Computed values

Calculations on tetragonal TiNbSr$_{2}$O$_{6}$ (I4/m, No. 87) with SevenNet-l3i5 (machine-learned potential) (remark: without LO-TO splitting) yield an ω$_{max}$(Γ) of 708 cm^-1.

Calculations on SnSiO4 (Cmmm) (at 8 GPa) with r2SCAN+rVV10 (remark: without LO-TO splitting) yield an ω$_{max}$(Γ) of 904 cm^-1.

Calculations on orthorhombic CaBaAsI (Pmm2, No. 25) with PET-OMat-S (machine-learned potential) (remark: without LO-TO splitting) yield an ω$_{max}$(Γ) of 222 cm^-1.

Calculations on tetragonal ZnSnSe$_{2}$ (P4mm, No. 99) (at the lattice parameters of SnZnS$_{2}$) with rev-vdW-DF2 (remark: without LO-TO splitting) yield an ω$_{max}$(Γ) of 244 cm^-1.

Calculations on tetragonal LaGe$_{2}$TaO$_{6}$ (P4/mmm, No. 123) with SevenNet-l3i5 (machine-learned potential) (remark: without LO-TO splitting) yield an ω$_{max}$(Γ) of 781 cm^-1.

With PBEsol, we obtain for hexagonal MoP (molybdenum phosphide) (P$\bar{6}$m2, No. 187) (2.5 GPa) (remark: without LO-TO splitting) an ω$_{max}$(Γ) of 419 cm^-1. When MoP (P-6m2) at ambient pressure is measured, the highest zone-centre phonon is 409 cm⁻¹ (single crystal, Raman at room temperature).

With MACE-MPA-0 (machine-learned potential), we obtain for rock-salt zirconium nitride (Fm$\bar{3}$m, No. 225) (remark: without LO-TO splitting) an ω$_{max}$(Γ) of 413 cm^-1.

Calculations on trigonal HfTe$_{2}$ (hafnium ditelluride) (P$\bar{3}$m1, No. 164) (uniaxial strain ε = +1.2% along [0001]) with PBE+D3(BJ) (remark: without LO-TO splitting) yield an ω$_{max}$(Γ) of 184 cm^-1.

Calculations on ZrCrN2 (R-3m) with MACE-MPA-0 (machine-learned potential) (remark: without LO-TO splitting) yield an ω$_{max}$(Γ) of 461 cm^-1.

Calculations on wurtzite indium arsenide ((0001)-plane biaxial strain: -2%) with GFN1-xTB (tight binding) (remark: without LO-TO splitting) yield an ω$_{max}$(Γ) of 241 cm^-1. Experimentally, InAs (P63mc) has a highest zone-centre phonon of 217.2 cm⁻¹ (nanostructure, 78 K, Raman scattering).

With PET-OMat-S (machine-learned potential), we obtain for a sheet of BiHfCl (+1% in-plane biaxial strain) (remark: without LO-TO splitting) an ω$_{max}$(Γ) of 267 cm^-1.

With PBEsol, we obtain for trigonal GaInSb$_{2}$ (P3m1, No. 156) (remark: without LO-TO splitting) an ω$_{max}$(Γ) of 205 cm^-1.

Calculations on orthorhombic FeB$_{2}$ (iron diboride) (Pnma, No. 62) ((010)-plane biaxial strain: +1%) with PET-OMat-S+D3(BJ) (machine-learned potential) (remark: without LO-TO splitting) yield an ω$_{max}$(Γ) of 959 cm^-1.

With PET-OMat-S (machine-learned potential), we obtain for Ga5InAs6 (P3m1) (remark: without LO-TO splitting) an ω$_{max}$(Γ) of 258 cm^-1.

With PBE, we obtain for rock-salt titanium nitride (Fm$\bar{3}$m, No. 225) (remark: without LO-TO splitting) an ω$_{max}$(Γ) of 508 cm^-1.

Calculations on HfPtSe4 (P2/m) with PET-OMAD-S+D3(BJ) (machine-learned potential) (remark: without LO-TO splitting) yield an ω$_{max}$(Γ) of 231 cm^-1.